First-principles data

- 4H-SnS2 in P63mc, at 4 GPa: DD-RSH-CAM computed energy band gap 1.86 eV; vs experiment: SnS2 (4-layer polytype, P63mc) at ambient pressure: band gap 2.22 eV (optical absorption)
- Ti2ScN in R-3m, lattice fixed to that of Ti2GaN: PBEsol compression modulus 183 GPa
- HoFe3Cu2 in P6/mmm: PBEsol volume per atom 13.7 Å³ per atom
- SrPbZn2Cl8 in I-4: r2SCAN volume per atom 25.4 Å³ per atom